DFT results

Hg$_{4}$Se$_{3}$Te (R3m), (11$\bar{2}$0) in-plane biaxial strain of -1.2% by GGA-PBEsol → volume per atom 29.9 Å³ per atom
gamma-H$_{4}$NBr (P4/nmm), under uniaxial strain of -0.75% in the [100] direction by HSE06+D3 → volume per atom 11.2 Å³ per atom [lab value: unstrained H4NBr (P4/nmm): volume = 11.70 Å³/atom (diffraction)]
HgZn5S6 (C222) by GGA-PBEsol → volume per atom 20.1 Å³ per atom
Zn$_{2}$C (P6$_{3}$/mmc) by r²SCAN (remark: doubtful) → volume per atom 13.9 Å³ per atom
CaMgAgAuCd (C2221) by GGA-PBEsol → volume per atom 22.2 Å³ per atom
stannite Cu$_{2}$ZnGeSe$_{4}$ (I$\bar{4}$2m), (001) in-plane biaxial strain of +1% by DFT-LDA → volume per atom 20.9 Å³ per atom [lab value: unstrained Cu2ZnGeSe4 (I-42m): volume = 21.73 Å³/atom (diffraction)]
SrLi$_{2}$SiTe$_{4}$ (I222) by GGA-PBEsol → volume per atom 28.9 Å³ per atom
La$_{2}$Rh$_{3}$Al (R$\bar{3}$m) by PET-OMat-S (machine-learned potential) → volume per atom 19.4 Å³ per atom